With HSEsol, we obtain for NaLi3B4C4 (space group P-6m2, no. 187) an atomic volume of 8.1 Å^3/atom.
Calculations on Mg2SiGeO6 (space group C2/m, no. 12) with MACE-MPA-0 (machine-learned potential) yield an atomic volume of 8.9 Å^3/atom.
With OFR2, we obtain for InAu3 (space group Fm-3m, no. 225) an atomic volume of 18.1 Å^3/atom. Experimentally, InAu3 (Pmmn) has a volume of 17.98 Å³/atom (diffraction).
With PBEsol, we obtain for LiTaO3 (space group Cmcm, no. 63) an atomic volume of 14.0 Å^3/atom. As measured, LiTaO3 (R3c) has a volume of 10.57 Å³/atom (293 K, diffraction).
Calculations on PbSnO3 (space group C2/m, no. 12) with PET-OMAD-S (machine-learned potential) yield an atomic volume of 15.5 Å^3/atom. As measured, PbSnO3 (Fd-3m) has a volume of 15.39 Å³/atom (diffraction).
Calculations on YHf4Co5 (space group P4/mmm, no. 123) with r2SCAN yield an atomic volume of 16.5 Å^3/atom.
With r2SCAN, we obtain for full-Heusler MgPd2Sb an atomic volume of 17.1 Å^3/atom.
Calculations on MgCd4Se5 (space group Cm) with HSE06 yield an atomic volume of 28.4 Å^3/atom.
Calculations on Pt2Cu13 (space group P-1, no. 2) with PET-OMAD-S (machine-learned potential) yield an atomic volume of 11.9 Å^3/atom.
Calculations on Ga2SiSe (space group I-42d) with PBEsol yield an atomic volume of 23.3 Å^3/atom.
With HISS, we obtain for Cd3AlGa2Bi3Te3 (space group Cm, no. 8) an atomic volume of 32.9 Å^3/atom.
Calculations on Ti2CoNi3Al10 (space group Amm2, no. 38) with HSE06 yield an atomic volume of 13.6 Å^3/atom.
Calculations on Ag2CdGeSe3Te (space group Cm) with PBEsol yield an atomic volume of 27.0 Å^3/atom.
Calculations on Pb3Sn2SSe4 (space group I4/mmm, no. 139) with r2SCAN yield an atomic volume of 28.0 Å^3/atom.
With PET-MAD-S 1.6 (machine-learned potential), we obtain for CsAuH3 (space group I4/mmm) an atomic volume of 18.3 Å^3/atom.
With PBEsol, we obtain for Heusler Ni2CuSn an atomic volume of 12.8 Å^3/atom. In the lab, it shows a volume of 13.05 Å³/atom (diffraction).
With PBEsol, we obtain for BaSr2Ag6 (space group P6/mmm, no. 191) an atomic volume of 26.4 Å^3/atom.
With MACE-MPA-0+D3(BJ) (machine-learned potential), we obtain for wolframite InTaO4 (space group P2/c, no. 13) an atomic volume of 12.3 Å^3/atom. Experimentally, it has a volume of 11.98 Å³/atom (diffraction).
With PBEsol, we obtain for EuHCl (space group P4/nmm) an atomic volume of 17.4 Å^3/atom.
With r2SCAN, we obtain for Ti4CrAlN2 (space group P-6m2, no. 187) an atomic volume of 13.0 Å^3/atom.
With r2SCAN, we obtain for PdCuAu3 (space group Cm, no. 8) an atomic volume of 15.9 Å^3/atom.
With r2SCAN+rVV10, we obtain for ScMnS2 (space group P4/mmm, no. 123) an atomic volume of 17.4 Å^3/atom.
With rev-vdW-DF2, we obtain for ZrTiSe2S2 (space group P2/m, no. 10) an atomic volume of 22.2 Å^3/atom.
Calculations on V4MnMo3 (space group Im-3m, no. 229) with PBEsol yield an atomic volume of 13.4 Å^3/atom.
Calculations on Li8SO3 (space group Pm-3m, no. 221) with AM05 yield an atomic volume of 9.9 Å^3/atom.
Calculations on MgRhIn2 (space group Cmcm, no. 63) with r2SCAN yield an atomic volume of 20.0 Å^3/atom.
Calculations on PbAl2ZrO6 (space group P-3m1, no. 164) with MACE-MPA-0 (machine-learned potential) yield an atomic volume of 12.5 Å^3/atom.
Calculations on Ga3As2N (space group Cmc21, no. 36) with r2SCAN yield an atomic volume of 18.2 Å^3/atom.
With vdW-DF-cx, we obtain for BaIrS2 (space group Cmcm, no. 63) an atomic volume of 24.1 Å^3/atom.
Calculations on Hf2ZrTiO8 (space group Imm2, no. 44) with MACE-MPA-0 (machine-learned potential) yield an atomic volume of 12.4 Å^3/atom.
Calculations on Sc3Pt2Ag3 (space group P-62m) with MACE-MPA-0 (machine-learned potential) yield an atomic volume of 19.4 Å^3/atom.
With PBEsol, we obtain for Rb3ScF6 (space group Fm-3m) an atomic volume of 19.6 Å^3/atom.